LaOI (P4/nmm), neutral H interstitial, 24-atom cell, from the pure elements; LDA; defect formation enthalpy ΔH_f 2.74 eV
CrAl₅ (P6₃22), Mn-for-Cr substitution (MnCr), site fraction 1/6; PBE; D(E) averaged from about 0.4 eV below to about 0.4 eV above E_F 0.316 states/eV per atom; spin polarization P close to the Fermi level 0.45 %
Fe₂Co₅, film with its surfaces parallel to the (100) planes, parent-cubic {310} orientation, thickness of about 8 Å, with replacement of the outermost iron by titanium; RPBE (remark: doubtful); WF 3.35 eV
B2 GaCo; MS2; D(E) averaged from about 0.2 eV below to about 0.2 eV above E_F 0.509 states/eV per atom; average electron speed at the Fermi level 2.291 10⁵ m/s
(010) TiNbSi₂ surface (Immm), film thickness 4.5 Å; vdW-DF2 (remark: doubtful: it includes the strain energy of another functional's geometry); surface formation energy 0.93 J/m2
A15 Nb₃Sn (Pm3̄n), As-for-Sn substitution (AsSn), doped with 25% arsenic; PBEsol; unit cell dimension a 5.215 Å; avg. dopant–NN distance (12 neighbors) 2.844 Å; change in average atomic volume -2.298 %
1T-HfSe₂ (P3̄m1); HSE06@PBE; theoretical direct band gap 2.260 eV [experiment: smallest direct gap 2.02 eV (1T, reflectivity)]
D019 Ti3Ga (P63/mmc), Pb substituting for Ga, 1 in 6; PBEsol; substitution energy 1.17 eV
cubic diamond (C), neutral single vacancy (VC), calculated in a cell of 32 atoms; PBE; theoretical widest band gap in the vicinity of the Fermi level 1.854 eV; theoretical HOMO-LUMO gap 0.000 eV [experiment: C (diamond, Fd-3m): band gap 5.47 eV (undoped)]
Hf2TiS6 (C2/m), sheet, 2 layers; r2SCAN+D3(BJ); theoretical direct band gap 0.874 eV
Ta3Ti (Fm-3m), (110) surface, 9.3 Å film; optB88-vdW; D(E) averaged from about 0.2 eV below to about 0.2 eV above E_F 1.631 states/eV per atom
Sn₄S₂TeSe₅ (Pm); PBE+D3(BJ); theoretical density 5.748 g cm⁻³; average nearest-neighbor distance 2.703 Å; unit cell dimension a 6.639 Å; b-axis length 3.817 Å; length of lattice vector c 12.10 Å; angle β between the conventional lattice vectors a and c 90.89 °
NbTiS₄ (P6̄m2), neutral Ti antisite on the Nb site (TiNb), calculated in a cell of 24 atoms; r2SCAN+D3(BJ); D(E) averaged from about 0.4 eV below to about 0.4 eV above E_F 0.406 states/eV per atom
VNbCN (R3m), B-for-C substitution (B_C), site fraction 1/7; PBE; unit cell dimension a 3.064 Å; length of lattice vector c 14.94 Å; avg. dopant–NN distance (6 neighbors) 2.155 Å; change in average atomic volume 0.492 %
(110) fcc ScH₂ surface, film thickness 6.7 Å; r2SCAN; surface formation energy 1.34 J/m2
BaS₂ (C2/c); MACE-MPA-0+D3(BJ) (machine-learned potential); E_form -1.57 eV atom⁻¹
(110) CsCl-type LiAg surface, film thickness 11.2 Å; PET-MAD-S 1.6 (machine-learned potential); surface formation energy 0.65 J/m2
o-SiP; r2SCAN+D3(BJ); unit cell dimension a 3.511 Å; b-axis length 20.44 Å; length of lattice vector c 13.68 Å; theoretical density 2.397 g cm⁻³; average nearest-neighbor distance 2.256 Å; average layer spacing d_avg 6.840 Å [experiment: a = 3.526, b = 20.563, c = 13.666 Å (293 K, diffraction, on the paper's own axes), density 2.4 g/cm³ (powder)]
WMoO6 (Amm2), sheet, 2 layers; r2SCAN (remark: doubtful); conduction band minimum below the vacuum level 8.02 eV
Bi₂Sb₄Te₉, neutral vacant Te site (VTe) (site 8 of 9) in a sheet, calculated in a cell of 30 atoms; LDA; IP 5.16 eV
HfTe₂ (P3̄m1); r2SCAN; D(E) averaged from about 0.4 eV below to about 0.4 eV above E_F 0.218 states/eV per atom
ZrSeTe (P3m1), neutral Se self-interstitial (Seᵢ), calculated in a cell of 27 atoms; LDA; D(E) averaged from about 0.4 eV below to about 0.4 eV above E_F 0.357 states/eV per atom
InGa2AlO6 (R3); PBEsol; unit cell dimension a 5.079 Å; length of lattice vector c 13.64 Å
CuP₂ (P2₁/c); PBEsol (remark: doubtful: it includes the strain energy of another functional's geometry); E_form -0.14 eV atom⁻¹ [experiment: formation enthalpy -29 kcal/mol (298 K)]
(112̄0) L11 NiCu surface (R3̄m), film thickness 6.2 Å; PBEsol; WF 4.65 eV
Hf2RuNi (P4/mmm), (110) surface, 6.7 Å film; PBEsol; WF 4.19 eV
CdSnS2 (R3m), sheet, 3 layers; PBE0@PBE; theoretical direct band gap 2.070 eV
HfSiC2 (P63mc), (10-10) surface, 14.6 Å film; PBE; average nearest-neighbor distance 1.936 Å; film thickness measured between the outermost atomic centers 12.94 Å; minimum atomic pair distance r_min 1.779 Å
Cu₆SbAsSe₈ (Amm2); MACE-MPA-0 (machine-learned potential); incompressibility 54 GPa
Ti8N5 (P-4m2), neutral N vacancy (site 3 of 4), 26-atom cell, Ti-rich; PET-MAD-S 1.6 (machine-learned potential); defect formation enthalpy ΔH_f 0.37 eV
Co2PdPt3Ni2 (Amm2); PET-OMat-S (machine-learned potential); G_Hill 89.69 GPa; Young's modulus E in the Hill approximation 230.2 GPa; maximum zone-centre vibrational frequency of the computational cell 236.6 cm⁻¹; ΔE_mix vs. Cmmm CoPt₂Ni and Cmmm CoPd₂Ni -6.173 meV/atom; Hill-averaged Poisson ratio 0.283; v_L (polycrystal) 4.534 km s⁻¹
Na₄Cl₃Br (Immm), Se-for-Cl substitution (SeCl) (site 1 of 2), 8.33% Se doping, -0.75% biaxial strain in the (100) plane; PBE; total magnetization of the cell 1 Bohr magnetons; largest on-site spin moment 0.339 Bohr magnetons